DFT results

- ordered W0.5Mo0.5N in P63/mmc: PET-OMat-S (machine-learned potential) mean atomic volume 10.2 Å3/atom
- carbon (C) in Ia-3, +1.2% isotropic strain within the (110) plane: Tersoff (force field) mean atomic volume 5.5 Å3/atom [experiment: unstrained C (Fd-3m): volume = 5.67 Å³/atom (diffraction)]
- Ba2OTe in P3m1: PBE+D3(BJ) mean atomic volume 38.3 Å3/atom [experiment: Ba2OTe (P4/nmm): volume = 31.49 Å³/atom (200 K, diffraction)]
- cubic BaTiO3 in Pm-3m, at 4 GPa: LDA mean atomic volume 12.1 Å3/atom [experiment: BaTiO3 (Pm-3m) at ambient pressure: volume = 12.87 Å³/atom (diffraction)]
- BiLaO6Sc2 in P3m1: PET-OMAD-S (machine-learned potential) mean atomic volume 13.4 Å3/atom
- Ge2PbC3 in P3m1, -0.75% uniaxial strain along [0001]: LDA mean atomic volume 13.5 Å3/atom
- PbTi3O4H6 in Fm-3m, at 12 GPa: PET-OMat-S+D3(BJ) (machine-learned potential) mean atomic volume 8.5 Å3/atom
- MnO6Sr2Ti in P4/mmm: GGA-PBEsol (remark: not the ground state) mean atomic volume 11.3 Å3/atom
- CoNiCu in Fmm2: GGA-PBE mean atomic volume 11.4 Å3/atom
- Cd2Hg3Se2Te3 in Cm: SevenNet-l3i5 (machine-learned potential) mean atomic volume 34.2 Å3/atom
- Co2Ni3Si10 in R-3m, +1% [0001] uniaxial strain: GFN1-xTB (tight binding) mean atomic volume 14.4 Å3/atom
- AsCl6K2Na in Fm-3m, at 2 GPa: PET-MAD-S 1.6+D3(BJ) (machine-learned potential) mean atomic volume 25.1 Å3/atom
- ordered Pd2Ge0.5Sn0.5 in P-6m2: r²SCAN mean atomic volume 15.9 Å3/atom
- GaPbPt6 in P4/mmm, +0.5% isotropic strain within the (100) plane: PET-OMat-S (machine-learned potential) mean atomic volume 16.5 Å3/atom
- Ge2N2O in Cmc21: PET-OMAD-S (machine-learned potential) mean atomic volume 13.8 Å3/atom [experiment: volume = 13.68 Å³/atom (diffraction)]
- B2CLi2Y in I4/mmm: PW91 mean atomic volume 12.9 Å3/atom